RPBE predicts that Sr5Zr3Si8 (C2, monoclinic) has a DOS near EF (about ±0.4 eV) of 0.666 states/eV per atom. DFT (PBE) gives L10 CoPt (↑↓↑↓ spin stacking of (110) planes) a DOS near EF (about ±0.4 eV) of 2.058 states/eV per atom, a maximum local spin moment of 1.424 μB and a relative energy (reference: run with ferromagnetic initial moments) of 284.4 meV per Co atom. Experiment gives CoPt (P4/mmm) an ordered moment of 1.7 μB (for Co, on a powder).